First-principles data

Within r2SCAN+rVV10, COS in R3m, rhombohedral (at 4.5 GPa) is found to have a V/N of 15.6 Å^3/atom.
LaAu2Zn2 in I4/mmm, tetragonal (+0.5% uniaxial strain along [001]) was studied in DFT-PBEsol, where its V/N equals 20.3 Å^3/atom.
Experiment gives Bi2Te2S (R-3m) a volume of 32.29 Å³/atom (diffraction). Within optB86b-vdW, Bi2Te2S in C2/m, monoclinic is found to have a V/N of 31.6 Å^3/atom.
Within DFT (r2SCAN), Cs4Hg2PAs in P-6m2 is found to have a V/N of 39.6 Å^3/atom.
RbKCaSnO4 in P2/m, monoclinic was studied in mBEEF, where its V/N equals 15.7 Å^3/atom.
Within r2SCAN-L, Zn2SSe in I-42d is found to have a V/N of 21.2 Å^3/atom.
Te2Se in P6_3mc, hexagonal (at 1.5 GPa) was studied in HSE06+D3(BJ), where its V/N equals 26.9 Å^3/atom.
InGa3AsBi3 in Amm2 (+0.5% biaxial strain in the (001) plane) was studied in hybrid DFT (HSE06), where its V/N equals 31.3 Å^3/atom.
Ba2GaTaO6 in P4/mmm, tetragonal was studied in SCAN+rVV10, where its V/N equals 13.1 Å^3/atom.
Measurements on unstrained Ti3Cu4 (I4/mmm) find a volume of 13.86 Å³/atom (diffraction). Within MACE-MPA-0 (machine-learned potential), Ti3Cu4 in I4/mmm, tetragonal (+1% uniaxial strain along [001]) is found to have a V/N of 14.1 Å^3/atom.
Within r2SCAN+D3(BJ), RbKPb2Sb2 in P4mm, tetragonal is found to have a V/N of 39.1 Å^3/atom.
Experiment gives MnTe (P63/mmc) a volume of 25.20 Å³/atom (diffraction). wurtzite MnTe in P63mc was studied in DFT (LDA) (remark: not the ground state), where its V/N equals 29.9 Å^3/atom.
Within r2SCAN+D3(BJ), CdGa2O4 spinel is found to have a V/N of 11.3 Å^3/atom.
Within DFT-PBEsol, Fr2AgGaF6 in Fm-3m, cubic (-0.75% biaxial strain in the (111) plane) is found to have a V/N of 17.2 Å^3/atom.
Within DFT (LDA), Ca6ZrS8 in Fm-3m, cubic is found to have a V/N of 22.6 Å^3/atom.
MoN2 in P6_422, hexagonal was studied in optB88-vdW, where its V/N equals 20.8 Å^3/atom.
In the lab, ZrC (Fm-3m) shows a volume of 12.98 Å³/atom (298 K, diffraction). rock-salt ZrC in Fm-3m was studied in DFT-PBEsol, where its V/N equals 12.7 Å^3/atom.
Within DFT-PBEsol, BeGeP2 in I-42d, tetragonal is found to have a V/N of 17.3 Å^3/atom.
TlSe-type InGaTe2 in I4/mcm, tetragonal (+2% biaxial strain in the (110) plane) was studied in DFT (LDA), where its V/N equals 28.9 Å^3/atom.
Experimentally, unstrained BiNbO4 (P-1) has a volume of 13.55 Å³/atom (diffraction). BiNbO4 in Cmc21 (+1% biaxial strain in the (001) plane) was studied in DFT (r2SCAN), where its V/N equals 14.1 Å^3/atom.
Within vdW-DF3-opt1, LiSnN in P6_3mc, hexagonal is found to have a V/N of 15.0 Å^3/atom.
Within SevenNet-0 (machine-learned potential), CaBiO3 in R3, rhombohedral (at 15 GPa) is found to have a V/N of 13.3 Å^3/atom.
Ca2CdAsSb in Cmc21 was studied in optPBE-vdW, where its V/N equals 28.4 Å^3/atom.
Within r2SCAN0, SrPb5Se6 in C2/m is found to have a V/N of 29.5 Å^3/atom.